DFT results

Within GGA-PBEsol, Mo4Be3ZnN8 (space group R3m, No. 160) is found to have a calculated bandgap energy of 0.89 eV. Within r²SCAN+U, Fe8Ti3O16 (space group Cc) is found to have a D_calc of 4.71 g/cm^3. Within r²SCAN, Fe3Mn3Cr2Ti3Zr (space group P3m1, No. 156) is found to have an enthalpy of formation of -0.07 eV atom⁻¹. Within r²SCAN, GaCuSi2N4 (space group Pc, No. 7) is found to have an enthalpy of formation of -0.82 eV atom⁻¹. Within r²SCAN, TaMn2AlC2 (space group P63/mmc) is found to have a maximum on-site magnetic moment of 1.99 μB, a saturation magnetization of 0.00 T, an abs((N_↑ − N_↓)/(N_↑ + N_↓)) at EF of 0.00 % and an energetic preference for ferromagnetism over the lowest-lying alternative ordering of -49 meV per magnetic atom. Within r²SCAN, PtRh3Mn4 (space group R-3m, No. 166) is found to have a reaction energy ΔE_rxn for loss of manganese as a solid of 0.85 eV per Mn atom. Within HSE06, Mg3In4Te9 (space group C2) is found to have a calculated bandgap energy of 1.82 eV. SrCu2RhN3 (space group Pm) was studied in r²SCAN, where its average volume per atom equals 16.6 Å³ per atom. RuBiSrO6 (space group P312, No. 149) was studied in HSE06, where its magnetic moment equals 0.00 μ_B/atom. Within r²SCAN, RbEuS2 (space group R-3m) is found to have an average volume per atom of 29.1 Å³ per atom. When it is measured, the volume is 28.12 Å³/atom (293 K, diffraction). Within r²SCAN, Fe4LiN4 (space group P-43m, No. 215) is found to have a magnetic moment of 0.00 μ_B/atom. Within r²SCAN+rVV10, NbAsO3 (space group P-1, No. 2) is found to have a magnetic moment of 0.00 μ_B/atom.